crystal  space group  system  functional  remark  result  experiment
Cd6SSe2Te3  P3m1, No. 156  -  r²SCAN  -  volume 31 Å³/atom  -
LiGeP  R3m  -  r²SCAN  -  mean electron effective mass 0.30 m_e  -
Cu3Au-type CrPt3  -  -  SCAN+rVV10  -  net magnetic moment 0.8 μB/atom  saturation moment per atom 0.545 μB (Cu3Au type, 0 K, ordered state)
Ca2RuRhN2  Pmmm  -  HSE06  -  calculated band gap 0.0 eV  -
Mg5ZnS2Te4  P3m1, No. 156  -1.2% isotropic strain within the (0001) plane  HSE06  -  lattice constant a 4.283 Å; lattice constant c 21.61 Å; density 3.684 g/cm³; mean distance to the nearest neighbour 2.579 Å; shortest distance from S to its first shell of neighbours 2.346 Å; longest distance from S to its first shell of neighbours 2.559 Å  -
Hf2RuPd  Fm-3m, No. 225  -  PBEsol  -  lowest optical phonon at the zone centre (negative if imaginary) 114.9 cm⁻¹  -
ZrSi7  Fm-3m, No. 225  -  HSE06  -  volume 15 Å³/atom  -
In2Ga2AsP2Sb  P2, No. 3  +2% (100) biaxial strain, out-of-plane dimension fixed  HISS  -  calculated smallest direct gap 0.762 eV; energy relative to the unstrained cell 9.831 meV/atom; mean in-plane stress, positive in tension 2.990 GPa  -
Al4NAs2P  R3m, No. 160  -  HSE06  -  elastic constant C13 51.11 GPa; elastic constant C33 207.5 GPa; elastic constant C44 40.41 GPa; Poisson's ratio (Hill average) 0.346; Vickers hardness (empirical estimate) 4.799 GPa; longitudinal speed of sound in a polycrystal 6.365 km/s  -
NaLiCdO2  C2/m  +1.5% biaxial strain in the (001) plane  HSEsol  -  calculated band gap 2.4 eV  -
HfSiO4  I41/amd  -1% biaxial strain in the (110) plane  r²SCAN  -  energy relative to the unstrained cell 2.414 meV/atom; mean in-plane stress, positive in tension -3.611 GPa  -
TlScF6  R-3  -  TM  -  volume 14 Å³/atom  -
DyIrSi3  I4mm, No. 107  uniaxially strained by -2% along [100]  r²SCAN  doubtful: the cells may be in different spin or electronic states, so their differences needn't come from the stated change  density of states within about 0.2 eV of the Fermi level 0.772 states/eV per atom; spin polarisation near the Fermi level -69.53 %; largest spin moment on one atom 4.570 μB; energy relative to the unstrained cell -2.971 meV/atom; uniaxial stress, positive in tension -3.616 GPa  unstrained DyIrSi3 (I4mm): ordered moment 8.7 μB (for Dy, average moment, incommensurate modulated structure, 161Dy Mossbauer)
AcZn2VN4  I-42m  -1% uniaxial strain along [001]  PBEsol  -  static dielectric constant 23  -
MgRuGa  Cmcm  -  PBEsol  -  volume 15 Å³/atom  -
AgPt5  P4/mmm, No. 123  -  PBEsol  -  phonon-limited resistivity at 300 K 14 μΩ cm  -
NaLi2TlI4  Cmmm, No. 65  -  r²SCAN  doubtful: the cell and its end members may not have kept one structure  energy of mixing from Na3TlI4 and Li3TlI4 in the Cmmm structure 25.74 meV/atom  -
BaPdSiGe2  Fmm2, No. 42  -  PBEsol  -  density of states within about 0.4 eV of the Fermi level 0.349 states/eV per atom  -
Cs2LiAlCl6  Fm-3m, No. 225  +1.5% isotropic strain within the (111) plane  r²SCAN  -  volume 26 Å³/atom  -
In3GaN2SbP  Cm, No. 8  -  r²SCAN  -  volume 21 Å³/atom  -
Rb2AuBr  Fm-3m  -  HSEsol  -  calculated smallest direct gap 3.720 eV; hole mass (harmonic mean over directions) 0.897 m_e  -
graphite (C)  P63/mmc, No. 194  [11-20]–[0001] shear strain: +2.4%  GFN1-xTB (tight binding)  -  calculated band gap 0.0 eV  unstrained C (graphite, P63/mmc): band gap 0.0 eV (0 K)
HgZn2SeTe2  Imm2, No. 44  -  PET-OMAD-S+D3(BJ) (machine-learned potential)  -  bulk modulus 55 GPa  -
Be3Cd5S8  R3m, No. 160  -  PET-MAD-S 1.6 (machine-learned potential)  -  shear modulus (Hill average) 21.12 GPa; Young's modulus (Hill average) 57.28 GPa; elastic constant C11 86.50 GPa; elastic constant C12 48.47 GPa; elastic constant C13 47.51 GPa; elastic constant C33 152.5 GPa  -
In2Ga2AlAs3P2  Cm, No. 8  -  r²SCAN  doubtful  static dielectric constant 13  -
MgCd2ZnS4  Pm, No. 6  -  r²SCAN  -  static dielectric constant 8  -
LaSeCl  Pnma, No. 62  -  HISS+SOC  -  calculated band gap 2.3 eV  -
ordered PtSe1.5Te0.5  P3m1, No. 156  +2% axial strain along [1-100] at fixed cross-section  optPBE-vdW  -  density of states within about 0.2 eV of the Fermi level 0.311 states/eV per atom; energy relative to the unstrained cell 3.929 meV/atom; uniaxial stress, positive in tension 2.757 GPa  -
SnO  Pca21, No. 29  -  HSE06  -  calculated band gap 2.3 eV  SnO (P4/nmm): band gap 0.7 eV
KYS2  P-3m1  -  HISS  -  calculated band gap 3.9 eV  KYS2 (R-3m): band gap 4.01 eV (doped, band edge in photoluminescence excitation)
tetragonal YOF  -  [110]–[001] shear strain: +4.5%  r²SCAN  -  static dielectric constant 14  -
SrCaPt2Ga2  P-3m1, No. 164  -  MACE-MPA-0 (machine-learned potential)  -  lowest optical phonon at the zone centre (negative if imaginary) 52.61 cm⁻¹  -